DFT results

formula & symmetry & case & functional & atomic volume [Å³ per atom] & measured \\
\hline
Ba2TaO5 & P-1 & - & DFT (r2SCAN) & 16.2 & - \\
Bi3ZrIr4O14 & R-3m & - & DFT (r2SCAN) & 12.2 & - \\
RhZn3As3 & R-3 & - & r2SCAN+rVV10 & 18.2 & - \\
TiMo4Ga2 & P2/c & - & DFT (r2SCAN) & 15.4 & - \\
B2TeS2 & P21/m & - & r2SCAN+rVV10 & 18.2 & - \\
FeNbTe2 & P3m1 & - & r2SCAN+rVV10 & 24.5 & FeNbTe2 (Pmna): volume 22.38 Å³/atom (diffraction) \\
NaSrVO4 & Cmcm & - & DFT (r2SCAN) & 15.3 & - \\
Cu2Cd2SnSe5 & C2 & without spin polarization & r2SCAN+rVV10 & 25.0 & - \\
Sr3AuPO2 & P3 & - & DFT (r2SCAN) & 20.9 & - \\
ScBe4C2N & P2_1/m & - & DFT (r2SCAN) & 7.9 & - \\
Th2Fe3Si4 & Cmcm & - & DFT (r2SCAN) & 16.7 & - \\
Cu2Hg2SiSe5 & C222_1 & - & r2SCAN+rVV10 & 23.3 & - \\
CoSbO2(PO4) & P-1 & - & r2SCAN+U+rVV10 & 11.2 & - \\
Zr2RuO6 & P2_1/c & - & DFT (r2SCAN) & 11.5 & - \\
Ta4SnAs5 & C2/m & - & r2SCAN+rVV10 & 18.8 & - \\
Sc7Ni3P3S5 & R3m & - & DFT (r2SCAN) & 16.9 & - \\